Calculated properties

ordered WS0.5Se1.5 [No. 156], -0.5% uniaxial strain along [1-100] by PBE+D3(BJ) (remark: doubtful) => electron effective mass m* 0.46 m_0
LiNi2Sn [Fm-3m], +2% biaxial strain in the (110) plane by PBEsol+SOC => N(E) within ~0.2 eV of EF 0.659 states/eV per atom, mean Fermi speed 4.998 10⁵ m/s
SnCdTe2, sheet, on the lattice of SnGeTe2 by DFT (PBEsol) (remark: doubtful) => electron work function 4.4 eV
ordered Ge0.75Si0.25 [No. 160] by GFN1-xTB (tight binding) => mean atomic volume 24 Å^3/atom
Ge2BiSc3Te8 [Pm] by r2SCAN meta-GGA => calculated density 5.272 g cm⁻³, mean nearest-neighbour distance 2.851 angstrom, a 7.298 angstrom, lattice parameter b 4.236 angstrom, unit-cell parameter c 15.39 angstrom, conventional-cell β 90.48 deg
CaMg14Nb [No. 187], +1.6% biaxial strain in the (0001) plane by DFT (PBEsol) => out-of-plane strain normal to (0001) -0.607 %
Be2CrCo [No. 225] by DFT (PBE) => net spin moment 0.7 μB/atom
Sr3Zr2SnO9 [No. 123] by SevenNet-l3i5 (machine-learned potential) => ΔEf -2.9 eV/atom
tetragonal Ruddlesden-Popper Sr3Hf2O7, +2.4% uniaxial strain along [110] by CHGNet 0.3.0 (machine-learned potential) => energy relative to the unstrained structure 3.340 meV per atom, longitudinal stress in uniaxial tension (+) or compression (−) 3.083 GPa
rock-salt InN [Fm-3m] by DFT (PBE) => mean atomic volume 13 Å^3/atom [measured: InN (P63mc): volume = 15.39 Å³/atom (diffraction)]
Co3TlN [No. 221] by DFT (PBE) => bulk modulus B0 186 GPa
zinc-blende InP [F-43m] by PBE0@PBE => calculated band gap 2.0 eV [measured: band gap = 1.35 eV (cubic (-43m))]
MnFeCoNi [No. 25], -0.8% biaxial strain in the (001) plane by r2SCAN+rVV10 => net spin moment 2.1 μB/atom [measured: unstrained MnFeCoNi (fcc, Fm-3m): saturation moment per atom = 0.19 μB (as-cast, not at 0 K)]
RbKO [No. 129] by DFT (PBEsol) (remark: doubtful: the cell is unstable against strain in DFT) => elastic stiffness constant C11 33.55 GPa, elastic stiffness constant C12 7.67 GPa, elastic stiffness constant C13 16.64 GPa, elastic stiffness constant C33 51.53 GPa, elastic stiffness constant C44 -37.74 GPa
MnCoS [No. 216], at 6 GPa by SCAN => net spin moment 1.3 μB/atom
ordered Ta0.5Nb0.5P [No. 187], +1.5% biaxial strain in the (0001) plane by DFT (PBEsol) => mean Fermi speed 3.677 10⁵ m/s, energy relative to the unstrained structure 6.078 meV per atom, average in-plane normal stress (+ tensile, − compressive) 4.304 GPa